compound, symmetry, system, theory, remark, result, experimental value
NbN, P6₃mc, -, DFT (LDA), -, lattice constant a 3.129 Å; lattice constant c 5.899 Å; density 7.099 g/cm³; mean distance to the nearest neighbour 1.950 Å; shortest distance from Nb to another atom 1.950 Å, NbN (hexagonal): density 8.4 g/cm³
PbBi₂Te₄, -, nanosheet, DFT-PBE, -, ionization energy 5.46 eV, -
ordered Ga₀.₇₅Al₀.₂₅As, Pmm2, -, GFN1-xTB (tight binding), -, volume 23.4 Å³ per atom, -
alpha-Li₃N, -, ε_biax = +1.5% in the (101̄0) plane, DFT-PBEsol, -, "energy relative to the unstrained cell 1.598 meV/atom; mean in-plane stress, positive in tension 1.981 GPa", -
ordered MnSe₀.₅Te₀.₅, P4̄m2, in the unit cell of Zn₂SeTe, DFT-PBE, -, magnetic moment 2.42 μB per atom, -
WTaAg₂, Imm2, at a pressure of 12 GPa, DFT-PBEsol, "doubtful: the cells may differ in a second way, such as a distortion that only some of them made, so their differences needn't come from the stated change", lattice constant a 2.684 Å; lattice constant b 4.928 Å; lattice constant c 9.606 Å; density 15.18 g/cm³; mean distance to the nearest neighbour 2.684 Å; shortest distance from Ag to its first shell of neighbours 2.684 Å, -
LiF, Fm-3m, -, DFT-PBEsol, -, Poisson's ratio (Hill average) 0.210; longitudinal speed of sound in a polycrystal 7.293 km/s; transverse speed of sound in a polycrystal 4.420 km/s; elastic Debye temperature 726.1 K, "Poisson's ratio 0.226 (rock salt, 297 K, adiabatic, Hill average from single-crystal constants, resonance), longitudinal speed of sound 7.32 km/s, transverse speed of sound 4.301 km/s (rock salt, 295 K, adiabatic, Hill average from single-crystal constants, ultrasonic pulse), Debye temperature 732 K (calorimetric, low-temperature limit)"
In₂GaAlP₄, R3m, uniaxial [112̄0] strain of +1.2%, vdW-DF2, -, hole mass (harmonic mean over directions) 0.192 m_e, -
Bi₂RuFeO₆, R3, uniaxial [0001] strain of +0.8%, DFT-PBEsol, -, density of states within about 0.2 eV of the Fermi level 0.698 states/eV per atom; spin polarisation near the Fermi level 16.50 %; largest spin moment on one atom 3.603 μB, -
rutile TiO₂, -, ε_biax = -0.5% in the (001) plane, Buckingham (force field), -, "energy relative to the unstrained cell 0.726 meV/atom; mean in-plane stress, positive in tension -2.313 GPa", -
Sn₄ZnSe₅, I4/mmm, at a pressure of 1.5 GPa, DFT-r2SCAN, doubtful, density of states within about 0.2 eV of the Fermi level 0.066 states/eV per atom, -
MnFe₃, P4/mmm, -, DFT-PBE, -, magnetic moment 1.76 μB per atom, -
In₄GaP₃Sb₂, Cm, -, LAK, doubtful: it includes the strain energy of another functional's geometry, formation energy -0.33 eV per atom, -
Sc6InN7, R-3m, -, DFT (LDA), -, calculated smallest direct gap 1.047 eV, -
K₂LiFeF₆, P3̄m1, -, DFT-PBE, -, lowest optical phonon at the zone centre (negative if imaginary) -29.87 cm⁻¹, -
Cs₂PtC₂, P3̄m1, uniaxial [0001] strain of +4.5%, DFT-PBEsol, without LO-TO splitting, highest zone-center phonon 1696 cm⁻¹, "unstrained Cs2PtC2 (P-3m1): highest zone-centre phonon 1835 cm⁻¹ (powder, Raman)"
CdS, P6₃mc, -, PW91, -, electron effective mass 0.12 electron masses, CdS (phase not stated): electron mass 0.21 m_e (averaged effective mass)
Ga₅AlP₆, P3m1, -, DFT (LDA), -, calculated band gap 1.41 eV, -
4H-SiC, -, starting from the P63mc structure, DFT-PBEsol, -, energy relative to the P3m1 structure -0.38 meV/atom, -
Bi₃SbS₆, R3m, -, SevenNet-0+D3(BJ) (machine-learned potential), -, lowest optical phonon at the zone centre (negative if imaginary) 16.07 cm⁻¹, -
Ti₂Pd₃AlI₂, I4̄m2, -, PBE+D3(BJ), -, lattice constant a 3.806 Å; lattice constant c 22.83 Å; density 6.987 g/cm³; mean distance to the nearest neighbour 2.729 Å, -
ZnIn2SiO6, P4/mmm, -, DFT-PBEsol, -, density of states within about 0.2 eV of the Fermi level 0.133 states/eV per atom, -
ScZnTlC2, P-4m2, at 10 GPa, DFT-PBE, -, change in volume -12.28 %, -
Gd3Hf2AuBi3, P63/mcm, -, PBE+U, -, volume 26.0 Å³ per atom, -
WAl₂, Fm3̄m, in the unit cell of TaAl₂, DFT-PBEsol, -, calculated band gap 0.00 eV, -
Mg₇FeGe₄O₁₆, P1̄, -, PBE+U, -, lattice constant a 4.984 Å; lattice constant b 6.101 Å; lattice constant c 10.46 Å, -
Ta3WMo3, R3m, -1.5% biaxial strain in the (0001) plane, DFT-PBEsol, -, lattice constant a 4.433 Å; lattice constant c 19.80 Å; density 15.00 g/cm³; mean distance to the nearest neighbour 2.709 Å; shortest distance from Mo to its first shell of neighbours 2.700 Å; longest distance from Mo to its first shell of neighbours 2.815 Å, -
Cu3NiAl4, R3, -, EAM (force field), -, volume 14.6 Å³ per atom, -
NbWMo₂S₈, Pmm2, -, GFN1-xTB (tight binding), without LO-TO splitting, highest zone-center phonon 426 cm⁻¹, -
Cd3HgS2Se2, Pmm2, -, PBE+D3(BJ), -, bulk modulus 54 GPa, -
WNbC₂, R3̄m, -, DFT-PBE, -, density 11.47 g/cm³; mean distance to the nearest neighbour 2.199 Å; lattice constant a 3.134 Å; lattice constant c 30.71 Å; mean distance from the W site to its 6 nearest neighbours 2.193 Å, -
Ho5Co2Ni15Ge8, Amm2, -, DFT-PBE, -, formation energy -0.51 eV per atom, -